Computed values

According to DFT-r2SCAN, V7Ge [Pm-3] has an atomic volume of 13 Å^3/atom.
At the DFT-r2SCAN level, Na2ZnSiS4 [I-4] (on the lattice of Na2ZnSiSe4) (remark: without LO-TO splitting) shows a highest phonon wavenumber at q = 0 (without LO–TO splitting) of 465 cm^-1.
At the CAM-B3LYP level, LiInS2 [I4/mcm] shows a calculated VBM–CBM gap of 5.5 eV. Experiment gives LiInS2 (orthorhombic, Pna21) a band gap of 3.57 eV (direct).
At the DFT-r2SCAN level, chalcopyrite CdGeAs2 [I-42d] (+1.5% [110] uniaxial strain) (remark: doubtful: the gap is so narrow that the bands may be crossed or inverted) shows a calculated VBM–CBM gap of 0.1 eV. When unstrained CdGeAs2 (I-42d) is measured, the band gap is 0.53 eV.
At the DFT (LDA) level, MgZnO2 [R-3m] (-0.8% [0001] uniaxial strain) shows a calculated min. direct gap of 2.699 eV. When MgZnO2 (alloy, P63mc) is measured, the band gap is 4.5 eV (film).
At the r2SCAN+rVV10 level, SrHfNiAs2 [I-4m2] shows an enthalpy of formation of -1.0 eV/atom.
At the vdW-DF2 level, CaGeF6 [R-3m] shows a hole effective mass mh* harmonically averaged over directions of 2.696 m_e and an energy per atom referenced to the R-3 structure of 70.57 meV/atom.
According to optB86b-vdW, NbTaW4 [Cmmm] has a calculated VBM–CBM gap of 0.0 eV.
According to DFT-PBEsol, Cd3SnSeTe3 [P4/mmm] has a DOS near EF (about ±0.2 eV) of 0.236 states/eV per atom, a VRH shear modulus G of 24.08 GPa, an aggregate Young's modulus Y (VRH) of 63.09 GPa, an elastic modulus C11 of 83.05 GPa, an elastic modulus C12 of 50.72 GPa and an elastic modulus C13 of 29.21 GPa.
According to DFT-PBEsol, K2Sn2PSb [P3m1] (lattice fixed to that of Rb2Sn2PSb) (remark: without LO-TO splitting) has a highest phonon wavenumber at q = 0 (without LO–TO splitting) of 261 cm^-1.
According to N12, AuRhO2 [P63/mmc] has a lowest zone-center optical phonon frequency (negative if imaginary) of 69.35 cm^-1.
At the DFT-HSE06 level, rock-salt PbSe ((110) biaxial strain, ε = -0.5%) shows a calculated VBM–CBM gap of 0.6 eV. In the lab, unstrained PbSe (cubic, Fm-3m) shows a band gap of 0.28 eV.
At the DFT-PBEsol level, Mg3Cu3Ge [R-3m] shows an atomic volume of 16 Å^3/atom.
At the r2SCAN+rVV10 level, Sn3Se4TeS [Cm] shows an enthalpy of formation of -0.4 eV/atom.
According to DFT-PBEsol, LaYSbC2 [I4mm] (lattice fixed to that of LaYSbO2) has a DOS near EF (about ±0.2 eV) of 0.888 states/eV per atom, a direction-averaged Drude plasma frequency of 4.075 eV, an intraband plasma frequency ωp (E ∥ ab) of 4.371 eV, an ωp ∥ c of 3.410 eV, a (ρλ)_avg over directions of 11.47 10⁻¹⁶ Ω m² and a (ρλ)_ab of 10.08 10⁻¹⁶ Ω m².
According to DFT-PBEsol, Zr2Ge [P4/nmm] has a lowest zone-center optical phonon frequency (negative if imaginary) of 107.4 cm^-1.
According to DFT-HSE06, Mg2Pd3Sn [P-3m1] has an atomic volume of 16 Å^3/atom.
At the DFT-HSE06 level, Au [Fm-3m] shows an atomic volume of 18 Å^3/atom. Experiment gives Au (Fm-3m) a volume of 16.96 Å³/atom (diffraction).
According to HSE03, gamma-MoC [P-6m2] (-1% biaxial strain in the (0001) plane) has an atomic volume of 10 Å^3/atom.
At the PET-OMat-S (machine-learned potential) level, SrHgSi [P63/mmc] (remark: without LO-TO splitting) shows a highest phonon wavenumber at q = 0 (without LO–TO splitting) of 254 cm^-1.
At the DFT-HSE06 level, MgCdSe2 [P4/mmm] shows an atomic volume of 22 Å^3/atom.
At the DFT-HSE06 level, Cu2ZnGeS3Te [Cm] (sheared by +1.5% between the [001] and [010] axes) shows a calculated VBM–CBM gap of 1.2 eV.
At the r2SCAN+D3(BJ) level, RePtMo2S8 [P-6m2] shows a net magnetic moment μ of 0.1 μB/atom.
According to DFT-PBEsol, Cs2PdH4 [P42/mnm] (+1.2% [001] uniaxial strain) has a static dielectric constant of 6.